Calculated properties

With DFT-PBEsol, we obtain for the (112̄0) surface plane of trigonal ordered Sn₀.₂₅Si₀.₇₅C in P3m1 (8.0 Å film) an ionization energy of 5.02 eV.
With HSE06@PBE, we obtain for a nanosheet of 1T-SnSSe (4 layers) (remark: doubtful) an electron affinity of 5.77 eV.
Calculations on the (112̄0) surface plane of rhombohedral BaHfCCl in R3m (7.1 Å film) with DFT-PBE yield a mean distance to the nearest neighbour of 2.378 Å, a distance between the film's outermost nuclei of 9.236 Å and a shortest distance between two atoms of 2.076 Å.
With PET-OMat-S (machine-learned potential), we obtain for monoclinic CoPt₂Ni₃ in C2/m a bulk modulus of 207 GPa.
Calculations on the In_S× defect (site 1 of 2) in trigonal ordered InTe₀.₂₅Se₀.₂₅S₀.₅ in P3m1 (32-atom cell, from the pure elements) with PBE+D3(BJ) yield a defect formation energy of 2.72 eV.
With WC, we obtain for the (010) surface plane of orthorhombic ordered W₀.₅Mo₀.₅ in Cmmm (6.7 Å film) a density of states within about 0.2 eV of the Fermi level of 0.962 states/eV per atom.
In experiments on KCl (Fm-3m), the volume is 30.94 Å³/atom (diffraction). With DFT-PBEsol, we obtain for KCl a volume of 30.0 Å³/atom.
Calculations on the Va_N× defect (site 6 of 6) in trigonal In₄GaAlN₆ in P3m1 (36-atom cell) with DFT-HSE06 (remark: doubtful) yield a net spin moment of the cell of 0.500 μB and a largest spin moment on one atom of 0.049 μB.
Calculations on the Va_N× defect (next to 6 Mo) in trigonal TiMoCN in P3m1 (32-atom cell) with DFT-PBEsol yield a density of states within about 0.4 eV of the Fermi level of 0.463 states/eV per atom.
With SevenNet-l3i5 (machine-learned potential), we obtain for monoclinic Ga₅AlP₃N₃ in Cm a bulk modulus of 84 GPa.
Calculations on the Si_Ga defect in rhombohedral ordered Ga₀.₅Al₁.₅O₃ in R3 (1 in 4) with RPBE (remark: doubtful: it includes the strain energy of another functional's geometry) yield a substitution energy of 1.61 eV.
Measurements on AlP (cubic, F-43m) find a density of 2.4 g/cm³ (300 K). Calculations on 2H-AlP with DFT-PBEsol yield a lattice constant a of 3.862 Å, a lattice constant c of 6.340 Å, a density of 2.351 g/cm³, a mean distance to the nearest neighbour of 2.367 Å and a shortest distance between two atoms of 2.367 Å.
With DFT-PBEsol, we obtain for the Ta_Mo defect (next to 6 Mo and 2 W) in orthorhombic ordered W₀.₂₅Mo₀.₇₅ in Immm (6.67% Ta) a lattice constant a of 3.143 Å, a lattice constant b of 4.442 Å, a lattice constant c of 8.904 Å, a mean distance from the doped site to its 8 nearest neighbours of 2.739 Å and a change in volume per atom of 0.608 %.
Calculations on the O_N defect (site 2 of 6) in trigonal InAl₅N₆ in P3m1 (16.7% O) with DFT (LDA) (remark: doubtful) yield a net spin moment of the cell of 0.099 μB and a largest spin moment on one atom of 0.051 μB.
As measured, GeS (Pnma) has an electron affinity of 4.11 eV (photoemission ionisation energy minus band gap). Calculations on a nanosheet of α-GeS (2 layers) with rev-vdW-DF2 yield an electron affinity of 3.68 eV.
Calculations on monoclinic TaNbN in Cm with DFT-PBE yield a density of states within about 0.4 eV of the Fermi level of 0.398 states/eV per atom.